Simulation summary

## wurtzite GaN
MACE-MPA-0+D3(BJ) (machine-learned potential) results
volume: 11.4 Å3/atom
experiment: volume 11.52 Å³/atom (diffraction)

## InBN2 in Cm
DFT-PBEsol results
volume: 11.3 Å3/atom

## K2WBr3Cl3 in Fmm2
DFT-PBE results
volume: 30.1 Å3/atom

## rock-salt LaSe in Fm-3m
PET-OMAD-S (machine-learned potential) results
volume: 27.3 Å3/atom
experiment: volume 27.82 Å³/atom (diffraction)

## intermetallic CoNiPt2 in I4/mmm
EAM (force field) results
volume: 12.8 Å3/atom

## MgV2O6 in C2/m
PET-OMat-S (machine-learned potential) results
volume: 13.9 Å3/atom
experiment: volume 11.28 Å³/atom (diffraction)

## magnesium zinc oxide (Mg3ZnO4) in P4/mmm
DFT-PBE results
volume: 9.7 Å3/atom

## Sn2GeSi3C6 in P-62m
r²SCAN+rVV10 results
volume: 16.3 Å3/atom

## SrCa2F6 in C2/m
PET-MAD-S 1.6+D3(BJ) (machine-learned potential) results
volume: 14.2 Å3/atom

## hafnium titanium tin oxide (HfTiSn2O8) in P3m1
DFT-PBE results
volume: 28.5 Å3/atom

## intermetallic AuCu3Sn4 in P-3m1
MACE-MPA-0 (machine-learned potential) results
volume: 20.5 Å3/atom

## CsK2RbI2Br2 in I-4m2
PBEsol+D3(BJ) results
volume: 41.7 Å3/atom

## lead tin chloride (PbSnCl4) in Pmn21
DFT-PBE results
volume: 28.8 Å3/atom

## In2Ga2P3As in Amm2
DFT-PBEsol results
volume: 23.3 Å3/atom

## gallium aluminum indium oxide (Ga2AlInO6) in R3
PBE+D3 results
volume: 10.4 Å3/atom

## scandium copper aluminum oxide (ScCu2AlO4) in P-3m1
rigid-ion Morse (force field) results
volume: 11.3 Å3/atom

## Al4PSb2As in I-4
DFT-PBEsol results
volume: 25.2 Å3/atom

## zinc blende ZnSe
SevenNet-l3i5 (machine-learned potential) results
volume: 23.6 Å3/atom
experiment: volume 22.55 Å³/atom (diffraction)

## alpha-Ge
SevenNet-l3i5 (machine-learned potential) results
volume: 23.8 Å3/atom
experiment: volume 22.64 Å³/atom (298 K, diffraction)

## CoNiGe2 in Pmc21
DFT-PBE results
volume: 13.5 Å3/atom

## Mo2S2SeTe in Cm
PET-OMat-S+D3(BJ) (machine-learned potential) results
volume: 19.4 Å3/atom

## titanium zirconium oxide (TiZrO4) in I-4m2
PBE+U results
volume: 13.3 Å3/atom

## Pb4Hf2ZrSnO12 in Amm2
SevenNet-0 (machine-learned potential) results
volume: 14.6 Å3/atom

## cubic Rb2KCrF6
DFT-r2SCAN results
volume: 17.1 Å3/atom
experiment: volume 17.14 Å³/atom (diffraction)